trigonal ordered ZnS0.625Se0.375 (space group P3m1) (+2% uniaxial deformation along [1-100], cell otherwise fixed) was studied in HSE06@PBE, where its calculated minimum direct band gap equals 2.391 eV.
indium mononitride was studied in PBE, where its modulus of rigidity (Hill average) equals 52.41 GPa, its Young's modulus (Voigt–Reuss–Hill average) equals 137.4 GPa, its C11 equals 198.5 GPa, its C12 equals 93.29 GPa, its C13 equals 75.84 GPa and its C33 equals 205.1 GPa. Experiment gives it a C12 of 104 GPa (298 K). Experiment gives InN (P63mc) a C11 of 225 GPa (film, grazing-incidence inelastic x-ray scattering), a C13 of 108 GPa (film, grazing-incidence inelastic x-ray scattering) and a C33 of 265 GPa (film, grazing-incidence inelastic x-ray scattering).
Within vdW-DF, a two-dimensional structure of vanadium(IV) telluride (remark: doubtful) is found to have a DOS within ~0.2 eV of EF of 0.799 states/eV per atom and a spin polarization near EF of 78.93 %.
monoclinic ordered GaAs0.6Sb0.4 (space group Cm) (-0.75% (001) biaxial strain) was studied in PBE, where its lattice constant a equals 13.82 Å, its b lattice parameter equals 4.176 Å, its lattice parameter c equals 10.31 Å, its crystal density equals 5.215 g cm⁻³, its average nearest-neighbor distance ⟨dNN⟩ equals 2.530 Å and its shortest bond length from As to its first coordination sphere equals 2.493 Å.